Computed values

Compound & Symmetry & Case & experiment & Theory & Remark & Resistivity from phonons at 300 K (in the basal plane) [μΩ cm] & Resistivity from phonons at 300 K (along c) [μΩ cm] & Electron-phonon coupling constant λ & Electrons' mean free path at 300 K [nm] \\
\hline
D022-TiGa3 & I4/mmm & - & - & r2SCAN & - & 11.60 & 12.84 & 0.232 & 12.62 \\
Ti2CGe MAX phase & P63/mmc & - & resistivity 30 μΩ cm (211 MAX phase, 300 K) & r2SCAN & - & 17.11 & 22.89 & 0.364 & 7.429 \\
rock-salt LaS & Fm-3m & +2% biaxial strain in the (001) plane, other dimensions held & unstrained LaS (Fm-3m): resistivity 25 μΩ cm (295 K); unstrained LaS (cubic, Fm-3m): resistivity 25 μΩ cm & PBEsol & - & 17.02 & 14.80 & 0.388 & 7.362 \\
fcc Al & - & -1% uniaxial strain along [001] & unstrained Al (Fm-3m): resistivity 2.82 μΩ cm (300 K), electron–phonon coupling constant 0.38 (by McMillan's formula) & PBEsol & - & 2.298 & 2.320 & 0.402 & 23.42 \\
gamma-MoC & P-6m2 & at 15 GPa & MoC (fcc, Fm-3m) at ambient pressure: resistivity 49 μΩ cm; MoC (hexagonal) at ambient pressure: resistivity 50 μΩ cm; MoC (phase not stated) at ambient pressure: electron–phonon coupling constant 0.67 & PBEsol & - & 6.215 & 7.232 & 0.168 & 26.27 \\
WC-type NbN & - & at 4.5 GPa & NbN (cubic, Fm-3m) at ambient pressure: resistivity 58 μΩ cm; NbN (phase not stated) at ambient pressure: electron–phonon coupling constant 0.95 (femtosecond pump-probe reflectivity) & PBEsol & doubtful & 26.14 & 36.20 & 0.103 & 21.69 \\
VAs & P63/mmc & - & VAs (Pnma): resistivity 473 μΩ cm (powder, 300 K, four-lead) & PBEsol & - & 50.67 & 30.51 & 0.344 & 4.926 \\
LiMg & P4/mmm & 1 + 1 superlattice & - & r2SCAN & - & 6.261 & 6.216 & 0.308 & 16.85 \\
Ta & Im-3m & -1.5% biaxial strain in the (001) plane & unstrained Ta (Im-3m): resistivity 12.45 μΩ cm (293 K), electron–phonon coupling constant 0.7 (tunnelling); unstrained Ta (bcc, Im-3m): resistivity 13.1 μΩ cm & PBEsol & - & 11.89 & 12.68 & 0.937 & 3.763 \\
CaPd2P2 & I4/mmm & - & electron–phonon coupling constant 0.46 (single crystal, by McMillan's formula) & PBEsol & - & 27.38 & 10.63 & 0.420 & 7.871 \\
A15 Nb3Sb & - & -1.2% uniaxial strain along [001] & unstrained Nb3Sb (Pm-3n): resistivity 72 μΩ cm (single crystal, 300 K, four-probe ac), electron–phonon coupling constant 0.3 (polycrystal, by McMillan's formula, McMillan equation) & PBEsol & - & 63.79 & 58.52 & 0.310 & 6.168 \\
fluorite-type AuGa2 & - & -1.5% biaxial strain in the (001) plane & unstrained AuGa2 (Fm-3m): resistivity 13 μΩ cm (295 K, quoted from Jan et al.), resistivity 12.9 μΩ cm (293 K, quoted from Jan and Pearson); unstrained AuGa2 (fluorite, Fm-3m): electron–phonon coupling constant 0.442 (single crystal, by McMillan's formula, from measured Tc, assuming mu* = 0.1) & r2SCAN & - & 10.31 & 9.541 & 0.568 & 11.23 \\